Simulation summary

PBE+U gives orthorhombic GdFe2BC (space group Cmcm) a cell parameter a of 3.551 Å, a b-axis length of 10.00 Å and a cell length c of 6.677 Å.
PBEsol predicts that tetragonal Li2CdSiSe4 (space group I-4) (+1.2% biaxial strain in the (001) plane) has a cell parameter a of 5.982 Å, a cell length c of 10.80 Å, a calculated density of 4.042 g/cc, a mean nearest-neighbour distance of 2.402 Å, a minimum first-shell coordination distance d_min of Se of 2.288 Å and a longest Se–neighbour distance in the first coordination sphere of 2.638 Å.
PBEsol gives tetragonal In2Al5As7 (space group I-4m2) (+3% biaxial strain in the (110) plane) a cell parameter a of 4.097 Å, a cell length c of 41.73 Å, a calculated density of 4.224 g/cc, a mean nearest-neighbour distance of 2.513 Å, a minimum first-shell coordination distance d_min of As of 2.487 Å and a longest As–neighbour distance in the first coordination sphere of 2.633 Å.
PBE predicts that HgCr2S4 (space group Fd-3m) has a cell parameter a of 10.34 Å, a calculated density of 5.205 g/cc and a mean nearest-neighbour distance of 2.439 Å. Measurements on HgCr2S4 (Fd-3m) find a = 10.201 Å (spinel) and a density of 5.32 g/cm³ (spinel).
PBEsol predicts that La3FeAl2O9 (space group P4/mmm) has a cell parameter a of 3.773 Å, a cell length c of 11.39 Å, a calculated density of 6.870 g/cc, a mean nearest-neighbour distance of 2.041 Å, a minimum first-shell coordination distance d_min of Al of 1.877 Å and a longest Al–neighbour distance in the first coordination sphere of 1.886 Å.
PBEsol predicts that Ti2CN (space group R-3m) (-1.6% uniaxial strain along [0001]) has a cell parameter a of 3.018 Å, a cell length c of 28.99 Å, a calculated density of 5.305 g/cc, a mean nearest-neighbour distance of 2.108 Å, a minimum first-shell coordination distance d_min of Ti of 2.102 Å and a longest Ti–neighbour distance in the first coordination sphere of 2.138 Å.
PBEsol predicts that monoclinic CsAg3S2 (space group C2/m) has a cell parameter a of 15.82 Å, a b-axis length of 4.247 Å, a cell length c of 8.972 Å, a calculated density of 6.230 g/cc, a mean nearest-neighbour distance of 2.645 Å and a conventional unit cell angle β of 112.9 degrees. Experiment gives it a = 16.175, b = 4.325, c = 8.98 Å (Guinier powder X-ray diffraction, on the paper's own axes).
PBE gives CuCl2 (space group P21/c) (remark: doubtful) a cell parameter a of 4.107 Å.